Computed values

formula & space group & case & functional & remark & result & measured \\
\hline
Ca$_{2}$Pd$_{6}$Sb (calcium palladium antimonide) & C2/m & (110)-oriented surface, t$_{film}$ = 9.7 Å & DFT (r2SCAN) & - & density of states within about 0.2 eV of the Fermi level 0.457 states/eV per atom & - \\
Ba3RuN3 & P63/m & neutral N interstitial, 28-atom cell & hybrid DFT (HSE06) & - & density of states within about 0.4 eV of the Fermi level 0.541 states/eV per atom & - \\
Ti$_{6}$Sn$_{2}$O (titanium tin oxide) & Fm$\bar{3}$m & (111)-oriented surface, t$_{film}$ = 9.5 Å & hybrid DFT (HSE06) & - & calculated band gap 0.00 eV & - \\
Bi3PS3 & P21/m & (010) surface, 10.2 Å film & PBEsol+D3(BJ) & doubtful: it includes the strain energy of another functional's geometry & surface energy 0.85 J/m2 & - \\
hexagonal LiO & - & - & DFT (r2SCAN) & - & lattice constant a 3.112 Å; lattice constant c 7.595 Å & a = 3.142, c = 7.65 Å (experimental geometry quoted from Föppl) \\
Ca$_{2}$LuO$_{6}$Sb & R$\bar{3}$ & - & MACE-MPA-0 (machine-learned potential) & - & lowest optical phonon at the zone centre (negative if imaginary) 57.33 cm⁻¹ & - \\
Zr$_{2}$NiSi$_{2}$ (zirconium nickel silicide) & C2/m & - & PET-OMat-S (machine-learned potential) & - & volume 16.1 Å³/atom & - \\
Nb2CSe2 & R-3m & - & HSE12s & - & density of states within about 0.2 eV of the Fermi level 0.186 states/eV per atom & - \\